Formula & Symmetry & System & experiment & Method & Result \\
\hline
IrMnSb & #216 & cell parameters taken from NiMnSb & - & PBEsol & K$_0$ 268 GPa \\
B31 nickel monosilicide & - & biaxial ε$_∥$ = -0.5%, (100) plane & NiSi (Pnma): a = 5.15, b = 3.35, c = 5.6 Å (powder, X-ray diffraction, on the paper's own axes); unstrained NiSi (B31 (MnP type), Pnma): density 5.86 g/cm³ & PBE & lattice constant a 5.211 Å; length of lattice vector b 3.334 Å; c-axis lattice parameter 5.595 Å; ρ$_{calc}$ 5.931 g/cc; average nearest-neighbor distance ⟨d$_{NN}$⟩ 2.286 Å; minimum first-shell distance around Ni 2.286 Å \\
Ta2VNb3C6 & C2/m & +1.5% biaxial strain in the (100) plane & - & PBEsol & electronic density of states near the Fermi level (within about 0.4 eV) 0.404 states/eV per atom; energy difference ΔE with respect to the unstrained lattice 11.43 meV/atom; avg. in-plane stress (+ = tension) 11.20 GPa \\
ordered Ge$_{0.9375}$Si$_{0.0625}$ & #6 & uniaxially strained by -4.5% along [010] & - & PBEsol & cell volume per atom 22.2 Å³/atom \\
CaSrSn2O6 & Fm-3m & - & - & PBEsol & cell volume per atom 13.2 Å³/atom \\
NiFe7N2 & P4/mmm & - & - & r²SCAN & electronic density of states near the Fermi level (within about 0.2 eV) 0.562 states/eV per atom; spin polarisation near the Fermi level -65.86 %; largest local magnetic moment (spin contribution) 3.081 μ_B \\
ordered SrHf$_{0.5}$Ti$_{0.5}$O$_3$ & #123 & biaxial ε$_∥$ = +1%, (001) plane & - & PBEsol & energy difference ΔE with respect to the unstrained lattice 2.912 meV/atom; avg. in-plane stress (+ = tension) 3.862 GPa \\
BaAlSiH & #156 & biaxial ε$_∥$ = -2.4%, (0001) plane & - & PBEsol & wavenumber of the lowest-lying optical phonon at the Brillouin zone centre (negative if imaginary) 145.5 cm⁻¹ \\
Ti$_3$Pt$_3$Ge$_2$Si & #20 & - & - & PBE & hole effective mass m$_h$* harmonically averaged over directions 0.691 m₀; relative energy E$_{rel}$ (reference: I$\bar{4}$m2 ordering) -1.085 meV/atom \\
Hf3ZrC2N2 & Pm & - & - & PBEsol & cell volume per atom 11.9 Å³/atom \\
GaB$_3$N$_3$P & #25 & - & - & HSE06@PBE & calculated E$_g$^dir 2.625 eV \\
half-Heusler ScNiSb & - & - & - & PBEsol & wavenumber of the lowest-lying optical phonon at the Brillouin zone centre (negative if imaginary) 205.1 cm⁻¹ \\